Simulation summary

r²SCAN predicts that monoclinic Ga₂Se₃ has a calculated band gap Eg of 1.60 eV. Measurements on it find a band gap of 1.98 eV (β, 300 K, electrical).
PBEsol predicts that PtPdRu6Si4 (space group Pm) has a volume of 13.1 Å^3/atom.
rev-vdW-DF2 predicts that Cr₂RhPt (space group Cmmm) (remark: not the ground state; doubtful) has a volume of 13.0 Å^3/atom.
optPBE-vdW gives Ti₃Te₂Se (space group R32) a volume of 20.4 Å^3/atom.
LDA gives Ti6MoCu (space group Cmmm) (remark: doubtful: it includes the strain energy of another functional's geometry) an energy per atom referenced to the I4/mmm atomic arrangement of -1.304 meV/atom.
PBEsol predicts that Cs₄HfO₄ (space group C2/m) has a ΔHf of -1.74 eV atom⁻¹.
PBEsol predicts that Ni₉Al₂Si (space group P4/mmm) (P = 4.5 GPa) has a density of electronic states g(E) within roughly 0.4 eV on either side of the Fermi level of 0.949 states/eV per atom.
r²SCAN predicts that Fe₂AlB₂ (space group Cmmm) (uniaxially strained by +1.2% along [100]) has a volume of 9.1 Å^3/atom. In experiments on unstrained Fe2AlB2 (Cmmm), the volume is 9.28 Å³/atom (diffraction).